DFT results

Formula & Space group & Case & Method & Remark & Average volume per atom [Å^3/atom] & expt. \\
\hline
SnPtS$_3$Te & P3m1 & +0.8% uniaxial strain parallel to [11$\bar{2}$0] & rev-vdW-DF2 & - & 22.8 & - \\
LaYSn$_2$Sb$_2$O$_{12}$ & P31m & biaxial ε$_∥$ = +0.75%, (0001) plane & DFT-r2SCAN & - & 14.0 & - \\
Rb$_2$MnFeC$_6$N$_6$ & Fm$\bar{3}$m & - & DFT-PBEsol & - & 15.1 & - \\
SO$_3$ (sulfur(VI) oxide) & P6$_3$22 & - & DFT-PBEsol & - & 7.5 & SO3 (Pna21): volume 14.49 Å³/atom (diffraction) \\
Mn$_2$CoPt$_2$Ni & P4mm & - & DFT-HSE06 & not the ground state; doubtful: the cell isn't fully relaxed & 14.2 & - \\
Cd4Zn6TeS3Se6 & Pm & - & MACE-MPA-0 (machine-learned potential) & - & 25.6 & - \\
Mo$_2$Pd$_2$GeSi & Pmc2$_1$ & - & PET-OMat-S (machine-learned potential) & - & 14.9 & - \\
LaY$_3$Ag$_2$ & P4/mmm & +3.6% uniaxial strain parallel to [110] & PBEsol+SOC & - & 26.7 & - \\
La9Fe2Sn3 & P-3m1 & - & PET-OMat-S (machine-learned potential) & - & 30.5 & - \\
coesite (silicon(IV) oxide) & - & biaxial ε$_∥$ = -0.8%, (010) plane & Vashishta (force field) & - & 11.7 & unstrained SiO2 (C2/c): volume 12.71 Å³/atom (diffraction) \\
MgCd$_2$Sn$_2$Se$_5$ & R$\bar{3}$m & - & SevenNet-l3i5 (machine-learned potential) & - & 24.8 & - \\
TaNb$_5$Mo$_6$ & Immm & - & SevenNet-0 (machine-learned potential) & - & 17.0 & - \\
CrC$_2$ & P6/mmm & - & OFR2 & not the ground state & 8.0 & - \\
YRu$_3$AlSb & P$\bar{6}$m2 & - & DFT-PBEsol & - & 17.8 & - \\
CsTlTaCl$_6$ & P3m1 & biaxial ε$_∥$ = -3%, (0001) plane & DFT-r2SCAN & - & 27.9 & - \\
TiPt$_7$ & Fm$\bar{3}$m & - & DFT-r2SCAN & - & 15.2 & - \\
MnTe$_2$ (manganese ditelluride) & R$\bar{3}$m & biaxial ε$_∥$ = -1.6%, (0001) plane & rev-vdW-DF2 & - & 25.0 & unstrained MnTe2 (Pa-3): volume 27.89 Å³/atom (diffraction) \\
Cu$_4$Hf$_2$Te$_5$S & Cm & - & DFT-PBEsol & - & 23.0 & - \\
MgTi$_2$O$_4$ & Cmcm & - & PET-OMAD-S (machine-learned potential) & - & 9.6 & - \\
V$_3$Si$_5$Ge & C2 & - & PET-MAD-S 1.6 (machine-learned potential) & - & 12.7 & - \\
Rb$_2$Na$_2$Au$_2$SbP & Pm & - & DFT-r2SCAN & - & 29.0 & - \\
BaTeF$_6$ & C2/m & - & DFT-PBEsol & - & 25.6 & BaTeF6 (Fdd2): volume 16.11 Å³/atom (diffraction) \\
NiTi & P31m & at 8 GPa & DFT-PBEsol & - & 12.5 & NiTi (P21/m) at ambient pressure: volume 13.70 Å³/atom (diffraction) \\
NpAsTe & P4/nmm & +3% uniaxial strain along [001] & DFT-PBEsol & - & 24.1 & - \\